Q: What does HSE06@PBE give for a (1 0 0)-oriented rutile-type SiO2 surface (film 12.7 angstroms in thickness)?
A: The computed direct band gap is 6.548 eV.
When bulk SiO2 (P42/mnm) is measured, the optical gap is 8.75 eV (single crystal, 290 K, optical absorption threshold).